DFT results

Formula  Space group  Theory  Result  observed
hollandite NaMn4O8  -  r2SCAN meta-GGA  cell volume per atom 10.4 Å^3/atom  -
Sr2Co2O5  Cmmm  HSE06 hybrid DFT  cell volume per atom 12.6 Å^3/atom  Sr2Co2O5 (Ima2): volume 13.36 Å³/atom (diffraction)
YPtAs  P63mc  DFT (PBE)  magnetic moment per atom 0.00 μ_B/atom  -
Sr4CoO5  R-3m  r2SCAN+U  cell volume per atom 17.6 Å^3/atom  -
TiNbC  P3m1  r2SCAN+rVV10  maximum on-site magnetic moment 0.18 μB; saturation magnetic polarisation J_s 0.19 T; magnitude of the spin polarisation of the Fermi-level density of states 41 %; energy advantage of parallel spin alignment over the best alternative arrangement 8 meV per magnetic atom  -
Ni7O8  C2/m  r2SCAN+U  cell volume per atom 9.4 Å^3/atom  -
KLiYF5  P21/c  r2SCAN meta-GGA  D_calc 3.52 g/cm3; energy relative to competing phases -2 meV per atom; cohesive energy per atom 5.18 eV per atom  -
La2CoMnO6  C2/m  r2SCAN meta-GGA  maximum on-site magnetic moment 2.66 μB; saturation magnetic polarisation J_s 0.60 T; energy advantage of parallel spin alignment over the best alternative arrangement 7 meV per magnetic atom  La2CoMnO6 (P21/c): saturation moment per atom 0.568 μB (powder, 5 K, vibrating-sample magnetometry at 5 T)
RaAl2Se4  P2/m  HSEsol  ΔH_f -1.36 eV per atom  -
Eu3InO  Pm-3m  r2SCAN meta-GGA  cell volume per atom 25.6 Å^3/atom  -
NaLaTc2O6  Pmn21  r2SCAN meta-GGA  maximum on-site magnetic moment 1.48 μB; saturation magnetic polarisation J_s 0.00 T; energy advantage of parallel spin alignment over the best alternative arrangement -300 meV per magnetic atom  -
ScCoB4  Cmmm  r2SCAN meta-GGA  ΔH_f -0.65 eV per atom  -